| Formula | Space group | System | Method | Remark | Result | observed |
|---|---|---|---|---|---|---|
| InSnSb | P3m1, No. 156 | Ga atom occupying a Sn lattice site, 11.1% Ga doping | LAK | - | electronic density of states near the Fermi level (within about 0.4 eV) 0.399 states/eV per atom | - |
| Ca2MgO3(010) surface | Immm, No. 71 | film thickness 11.6 Å | DFT-HSE06 | - | VBM depth below vacuum 5.13 eV | - |
| TiGeO4 | I-4m2 | (100) surface, 9.3 Å film | r²SCAN+SOC | - | VBM depth below vacuum 7.25 eV | - |
| Pb2CdSn2S5(11-20) surface | R-3m, No. 166 | film thickness 8.1 Å | DFT-PBEsol | - | γ_surf 0.29 J m-2 | - |
| Zr3GeO8 | I-42m | Sr substituting for Zr (8-fold site), 1 in 6 | PBE0 | - | calculated maximum bandgap in the neighbourhood of the Fermi energy 3.854 eV; calculated energy of the lowest unoccupied state relative to the highest occupied state 1.859 eV; total spin moment per cell 2 μB; maximum local spin moment 0.453 μB | - |
| ZnSc2Ni | P4/mmm, No. 123 | - | DFT-PBEsol | - | electronic density of states near the Fermi level (within about 0.4 eV) 0.711 states/eV per atom | - |
| TaNbMo2S8 | Pmm2 | neutral Mo vacancy (site 1 of 2), 24-atom cell, from the pure elements | rev-vdW-DF2 | doubtful: it includes the strain energy of another functional's geometry | formation enthalpy 6.31 eV | - |
| L21 NbNi2Sn(110) surface | - | film thickness 10.8 Å | DFT-PBEsol | - | γ_surf 1.54 J m-2 | - |
| Ba3Hf3As2P4 | P-1, No. 2 | - | DFT-HSE06 | - | calculated VBM–CBM gap 0.00 eV | - |
| Ta3MoS6Se2 | Imm2, No. 44 | - | HSE06+D3(BJ) | - | electronic density of states near the Fermi level (within about 0.4 eV) 0.407 states/eV per atom | - |
| 2H-tin(IV) sulfide | P-3m1, No. 164 | Mn atom occupying a Sn lattice site, 1 out of 9 | DFT (LDA) | - | total spin moment per cell 3 μB; maximum local spin moment 2.949 μB | - |
| Pt5NiCu4(110) surface | P4/mmm, No. 123 | film thickness 5.8 Å | DFT-PBEsol | - | spin polarization near the Fermi level -27.07 %; maximum local spin moment 0.885 μB | - |
| Zr6Ga2Al | - | film with its surfaces parallel to the (10-10) planes, ~13 Å thick, indexed on the ordered crystal's axes, outermost Ga replaced by Zn | DFT-HSE06 | - | electronic density of states near the Fermi level (within about 0.2 eV) 1.092 states/eV per atom | - |
| Ce2In(11-20) surface | P6_3/mmc, No. 194 | film thickness 5.4 Å | DFT-PBEsol | - | γ_surf 0.76 J m-2 | - |
| CaBe2Ge2-type ThCo2P2(100) surface | - | film thickness 6.0 Å | DFT-HSE06 | doubtful: it includes the strain energy of another functional's geometry | γ_surf 1.59 J m-2 | - |
| Sn2HgS3(100) surface | I4/mmm, No. 139 | film thickness 5.9 Å | DFT-HSE06 | doubtful: it includes the strain energy of another functional's geometry | γ_surf 0.41 J m-2 | - |
| Zr6In2N | Fm-3m, No. 225 | O atom occupying a N lattice site, 1 out of 4 | DFT-HSE06 | - | electronic density of states near the Fermi level (within about 0.4 eV) 0.739 states/eV per atom | - |
| Ti3Ru(010) surface | Cmcm, No. 63 | film thickness 8.8 Å | DFT-HSE06 | - | WF 4.19 eV | - |
| FeCu2In4 | Fmmm, No. 69 | - | DFT-r2SCAN | - | cell parameter a 6.368 Å; length of lattice vector b 6.303 Å; unit-cell parameter c 12.83 Å; density ρ 8.282 g/cm3; average nearest-neighbor distance 2.731 Å; avg. distance from In to its 11 NNs 2.942 Å | - |
| Sc6P2S3O | P-1, No. 2 | Se atom occupying a P lattice site, 1 out of 6 | PET-MAD-S 1.6 (machine-learned potential) | - | ΔE_sub 0.05 eV | - |
| Pd4Au3In2 | C2/m, No. 12 | neutral Au vacancy (next to 3 Au, 3 In and 6 Pd), relative to the pure elements, supercell of 36 atoms | DFT-PBEsol | - | formation enthalpy 1.00 eV | - |
| SrAu5Zn(100) surface | I-4m2, No. 119 | film thickness 7.1 Å | DFT-r2SCAN | doubtful | electronic density of states near the Fermi level (within about 0.2 eV) 0.234 states/eV per atom | - |
| Mg2ZnN2(100) surface | I4/mmm, No. 139 | film thickness 6.3 Å | HISS | doubtful: it includes the strain energy of another functional's geometry | γ_surf 1.69 J m-2 | - |
| BaYb2NiO5 | Immm, No. 71 | - | DFT-HSE06 | doubtful: the pseudopotential, basis or grid may have caused an error | atomic volume 13.0 Å³/atom | volume = 13.11 Å³/atom (diffraction) |
| CdAlSbSe(11-20) surface | R3m, No. 160 | film thickness 19.5 Å | DFT-r2SCAN | - | γ_surf 0.48 J m-2 | - |
| GeCr2VSe6 | R3, No. 146 | Bi atom occupying a Ge lattice site, 1 out of 4 | DFT-PBEsol | - | ΔE_sub 0.31 eV | - |
| Cd4HgS4Se(11-20) surface | R3m, No. 160 | film thickness 4.2 Å | PET-OMAD-S (machine-learned potential) | - | γ_surf 0.30 J m-2 | - |
| ScZrZn2 | P4/mmm, No. 123 | - | DFT-r2SCAN | - | cell parameter a 3.278 Å; unit-cell parameter c 6.836 Å | - |
| Ta2W3S8Se2 | Cm, No. 8 | two-dimensional structure, 2 monolayers | rVV10 | - | electronic density of states near the Fermi level (within about 0.2 eV) 0.274 states/eV per atom | - |
| Ni4PdAl3 | P4/mmm | - | vdW-DF3-opt2 | - | electronic density of states near the Fermi level (within about 0.4 eV) 0.419 states/eV per atom | - |
| Sc6As5Se | C2/m, No. 12 | - | DFT-PBEsol | - | calculated VBM–CBM gap 0.00 eV | - |
| Y4PtAl3 | Pmm2, No. 25 | neutral Al on the Pt site, supercell of 32 atoms | r²SCAN-L | - | electronic density of states near the Fermi level (within about 0.4 eV) 0.844 states/eV per atom | - |